Simulation summary

2H-indium(II) selenide (P6₃/mmc, #194), at a pressure of 2 GPa; HSE06@PBE; calculated lowest direct bandgap 1.134 eV [experiment: InSe (P63/mmc): band gap 1.34 eV (as the energy of the lowest free exciton, at 17 K, by optical absorption, on a single crystal)]
MoSeTe, two-dimensional (2D) nanosheet, uniaxially strained in-plane by +1.5%, normal to a shortest lattice vector; HSE06@PBE; calculated lowest direct bandgap 1.659 eV
ScInN2 (R-3m), +1% biaxial strain in the (0001) plane; r2SCANh; calculated lowest direct bandgap 3.292 eV
lead cadmium telluride Pb₅CdTe₆ (C2/m, #12), ε = +4.5% along [010], all other strain components zero; HSEsol; calculated lowest direct bandgap 1.343 eV
CaPbHfTiO6 (Pm), at 6 GPa; DFT (PBEsol) (remark: doubtful: the cells may differ in a second way, such as a distortion that only some of them made, so their differences needn't come from the stated change); calculated lowest direct bandgap 2.637 eV
stannic sulfide, two-dimensional (2D) nanosheet; GLLB-SC; calculated lowest direct bandgap 3.113 eV
barium zirconium titanium oxide Ba₂ZrTiO₆ (P4/mmm, #123), at a pressure of 8 GPa; DFT (r2SCAN); calculated lowest direct bandgap 2.515 eV
ilmenite-type manganese metastannate, under biaxial strain of -2.25% in the (0001) plane; hybrid DFT (HSE06); calculated lowest direct bandgap 2.564 eV; maximum site-projected spin moment 4.564 Bohr magnetons